With r2SCAN+rVV10, we obtain for MnTiS4 (P2/m) a lattice constant a of 5.803 Å, a lattice constant b of 3.377 Å, a lattice constant c of 6.184 Å, a density of 3.328 g/cm³, a mean distance to the nearest neighbour of 2.361 Å and a β of the conventional cell of 108.0 °.

Calculations on KCrS2 (potassium chromium disulfide) (R3m) with DFT (r2SCAN) yield a lattice constant a of 3.635 Å and a lattice constant c of 21.48 Å.

Calculations on Re substituting for Zn (site 2 of 2) in Zn3V2O8 (Cmce) (1 in 6) with DFT (PBEsol) yield a lattice constant a of 6.080 Å, a lattice constant b of 11.59 Å, a lattice constant c of 8.223 Å, a mean distance from the doped site to its 6 nearest neighbours of 2.004 Å and a change in volume per atom of 1.060 %.

Calculations on Re substituting for Mg in zinc-blende MgSe (F-43m) (1 in 27) with DFT (PBEsol) yield a lattice constant a of 5.930 Å, a mean distance from the doped site to its 4 nearest neighbours of 2.435 Å and a change in volume per atom of -0.357 %.

With hybrid DFT (HSE06), we obtain for Tl3ClBr2 (Immm) a lattice constant a of 4.718 Å, a lattice constant b of 6.690 Å, a lattice constant c of 14.16 Å, a density of 6.006 g/cm³, a mean distance to the nearest neighbour of 3.307 Å and a shortest distance between two atoms of 3.266 Å.

Calculations on a chlorine substitutional on nitrogen in InN (indium mononitride) (on 1 of 18 sublattice sites) with DFT (r2SCAN) yield a lattice constant a of 3.590 Å, a lattice constant c of 5.833 Å, a mean distance from the doped site to its 4 nearest neighbours of 2.649 Å and a change in volume per atom of 4.381 %.

Calculations on Ga4In3AsSb6 (Cm) with DFT (PBEsol) yield a lattice constant a of 7.632 Å, a lattice constant b of 4.407 Å and a lattice constant c of 25.35 Å.

With DFT (r2SCAN), we obtain for Pt substituting for Mo (site 2 of 2) in MoN (P63/mmc) (1 in 16) a lattice constant a of 2.868 Å, a lattice constant c of 11.39 Å, a mean distance from the doped site to its 6 nearest neighbours of 2.341 Å and a change in volume per atom of 1.499 %.

Calculations on Hg substituting for Ag in Ca5Ag2Cd (Fmmm) (1 in 8) with DFT (r2SCAN) yield a lattice constant a of 11.47 Å, a lattice constant b of 11.46 Å, a lattice constant c of 14.87 Å, a mean distance from the doped site to its 9 nearest neighbours of 3.181 Å and a change in volume per atom of 0.442 %.

Calculations on CoSi63 (R3) with DFT (r2SCAN) yield a lattice constant a of 18.77 Å and a lattice constant c of 11.41 Å.

Calculations on SiSn (P-3m1) with hybrid DFT (HSE06) yield a lattice constant a of 4.238 Å, a lattice constant c of 13.88 Å, a density of 4.517 g/cm³, a mean distance to the nearest neighbour of 2.533 Å and a shortest distance between two atoms other than H of 2.341 Å.

With DFT (r2SCAN), we obtain for a lanthanum substitutional on barium in Ir3Ba2O9 (I23) (on 1 of 4 sublattice sites) a lattice constant a of 9.393 Å, a mean distance from the doped site to its 9 nearest neighbours of 2.689 Å and a change in volume per atom of -1.869 %.

With DFT (r2SCAN), we obtain for GaZn2La (Pmma) a lattice constant a of 5.360 Å, a lattice constant b of 4.122 Å, a lattice constant c of 7.379 Å, a density of 6.913 g/cm³, a mean distance to the nearest neighbour of 2.721 Å and a mean distance from Ga to its 4 nearest neighbours of 2.649 Å.

Calculations on a vanadium substitutional on tin in SnFe3 (P6_3/mmc) (on 1 of 6 sublattice sites) with DFT (PBEsol) (remark: doubtful) yield a lattice constant a of 5.299 Å, a lattice constant c of 4.208 Å, a mean distance from the doped site to its 12 nearest neighbours of 2.608 Å and a change in volume per atom of -3.083 %.

With DFT (r2SCAN), we obtain for WNbCu6Te8 (P-4m2) a lattice constant a of 8.368 Å and a lattice constant c of 5.949 Å.

Calculations on an antimony substitutional on cobalt in IrCoF6 (R-3) (on 1 of 4 sublattice sites) with DFT (r2SCAN) yield a lattice constant a of 5.008 Å, a lattice constant c of 14.11 Å, a mean distance from the doped site to its 6 nearest neighbours of 2.185 Å and a change in volume per atom of 4.263 %.

With DFT (r2SCAN), we obtain for Ti4TaMn (C2/m) a lattice constant a of 9.391 Å, a lattice constant b of 4.467 Å, a lattice constant c of 5.453 Å, a density of 7.448 g/cm³, a mean distance to the nearest neighbour of 2.546 Å and a β of the conventional cell of 123.6 °.

With DFT (r2SCAN), we obtain for Al3GaP3Sb (P3m1) a lattice constant a of 3.977 Å and a lattice constant c of 13.15 Å.

With DFT (r2SCAN), we obtain for a sulfur substitutional on tellurium in Ag2Ba2SeTeF2 (P4mm) (on 1 of 4 sublattice sites) a lattice constant a of 4.420 Å, a lattice constant c of 9.541 Å, a mean distance from the doped site to its 4 nearest neighbours of 2.718 Å and a change in volume per atom of -2.057 %.

With DFT (r2SCAN), we obtain for a tin substitutional on antimony in Al2GaP2Sb (Imm2) (on 1 of 5 sublattice sites) a lattice constant a of 3.997 Å, a lattice constant b of 4.003 Å, a lattice constant c of 17.33 Å, a mean distance from the doped site to its 4 nearest neighbours of 2.587 Å and a change in volume per atom of 0.036 %.

With DFT (r2SCAN), we obtain for substitutional antimony in Pt (platinum) (on 1 of 27 sublattice sites) a lattice constant a of 3.954 Å, a mean distance from the doped site to its 12 nearest neighbours of 2.797 Å and a change in volume per atom of 1.069 %.

Calculations on RbPS3 (Immm) with hybrid DFT (HSE06) yield a lattice constant a of 7.119 Å, a lattice constant b of 8.918 Å, a lattice constant c of 9.426 Å, a density of 2.360 g/cm³, a mean distance to the nearest neighbour of 2.330 Å and a shortest distance between two atoms of 1.970 Å. When RbPS3 (Immm) is measured, a = 6.953 Å (single crystal, 223 K, single-crystal X-ray diffraction, on the paper's own axes).

Calculations on a gallium substitutional on germanium (site 2 of 3) in Mn6ZrGe6 (P6/mmm) (16.7% Ga-doped) with DFT (PBEsol) yield a lattice constant a of 5.033 Å, a lattice constant c of 8.068 Å, a mean distance from the doped site to its 6 nearest neighbours of 2.508 Å and a change in volume per atom of 0.151 %.

With DFT (r2SCAN), we obtain for Ga3Cu2La (P6/mmm) a lattice constant a of 5.416 Å and a lattice constant c of 4.086 Å.

Calculations on an oxygen substitutional on fluorine in KPF6 (potassium hexafluorophosphate) (R-3) (8.33% O-doped) with DFT (r2SCAN) yield a lattice constant a of 7.164 Å, a lattice constant c of 7.076 Å, a mean distance from the doped site to its nearest neighbour of 1.658 Å and a change in volume per atom of 1.025 %.

Calculations on InGa6AsSb6 (P1) with DFT (r2SCAN) yield a lattice constant a of 4.335 Å, a lattice constant b of 4.336 Å and a lattice constant c of 24.94 Å.

Calculations on Zr2Hf2C (C2/m) with DFT (PBEsol) yield a lattice constant a of 5.569 Å, a lattice constant b of 3.214 Å, a lattice constant c of 10.37 Å, a density of 9.869 g/cm³, a mean distance to the nearest neighbour of 2.598 Å and a mean distance from C to its 6 nearest neighbours of 2.255 Å.

Calculations on Y substituting for La in LaAuSi (P-6m2) (1 in 8) with DFT (r2SCAN) yield a lattice constant a of 4.323 Å, a lattice constant c of 4.280 Å, a mean distance from the doped site to its 12 nearest neighbours of 3.250 Å and a change in volume per atom of -1.303 %.

Calculations on Zr4Co (Ibam) with DFT (r2SCAN) yield a lattice constant a of 5.969 Å, a lattice constant b of 13.01 Å, a lattice constant c of 5.314 Å, a density of 6.822 g/cm³, a mean distance to the nearest neighbour of 2.684 Å and a shortest distance between two atoms of 2.575 Å.

Calculations on a gallium substitutional on silicon (site 1 of 2) in y-YPS (on 1 of 8 sublattice sites) with DFT (r2SCAN) yield a lattice constant a of 5.075 Å, a lattice constant b of 8.058 Å, a lattice constant c of 7.388 Å, a mean distance from the doped site to its 4 nearest neighbours of 1.824 Å and a change in volume per atom of 1.029 %.

Calculations on B8N3P4As (Pmm2) with hybrid DFT (HSE06) yield a lattice constant a of 3.001 Å, a lattice constant b of 6.007 Å and a lattice constant c of 8.432 Å.

Calculations on InRu2Y3 (P4/mmm) with DFT (r2SCAN) yield a lattice constant a of 3.462 Å and a lattice constant c of 10.98 Å.